DFT results

formula  space group  case  theory  remark  result  experimental value
trigonal ReTiW2S8  P3m1  -  PBE+D3(BJ)  doubtful  density of states within about 0.4 eV of the Fermi level 0.300 states/eV per atom; spin polarisation near the Fermi level 12.14 %  -
trigonal V5TaC4Si2  P-3m1  -  PBE+SOC  -  density of states within about 0.4 eV of the Fermi level 0.647 states/eV per atom  -
Zr2CN  Pmmm  -  DFT-PBEsol  -  density of states within about 0.4 eV of the Fermi level 0.258 states/eV per atom; energy relative to the C2/m order -1.455 meV/atom  -
AlB5P6  Amm2  -  GFN1-xTB (tight binding)  -  density of states within about 0.4 eV of the Fermi level 0.101 states/eV per atom  -
cubic tellurium  Pm-3m  started as R-3m  PBE+D3(BJ)  -  density of states within about 0.4 eV of the Fermi level 0.567 states/eV per atom; energy relative to the Pm-3m structure 0.00 meV/atom  -
klockmannite CuSe  P63/mmc  -  DFT-PBEsol  -  density of states within about 0.4 eV of the Fermi level 0.331 states/eV per atom  -
trigonal NbVN2  P3m1  at 10 GPa  DFT (LDA)  -  density of states within about 0.4 eV of the Fermi level 0.571 states/eV per atom  -
spinel nickel cobalt sulphide  -  -  DFT-PBE  -  density of states within about 0.4 eV of the Fermi level 0.534 states/eV per atom  -
Sn2Te3Se  R-3m  -  r²SCAN+rVV10  doubtful  density of states within about 0.4 eV of the Fermi level 0.457 states/eV per atom  -
CrS2  Fd-3m  started as R-3m  DFT (LDA)  -  density of states within about 0.4 eV of the Fermi level 0.759 states/eV per atom; spin polarisation near the Fermi level 72.02 %; largest spin moment on one atom 2.008 μB  -
tetragonal Cu2FeWSb2  P4mm  +4.5% uniaxial strain along [110]  TPSS  doubtful: the average over energy may be far from the value at the Fermi level itself, and can even change the other way  density of states within about 0.4 eV of the Fermi level 0.709 states/eV per atom  -
cubic nickel(II) chromite  -  -  DFT-PBEsol  -  density of states within about 0.4 eV of the Fermi level 0.516 states/eV per atom; spin polarisation near the Fermi level 97.55 %; largest spin moment on one atom 2.245 μB  NiCr2O4 (Fddd): ordered moment 1.83 μB (for Ni, 2 K, neutron powder diffraction)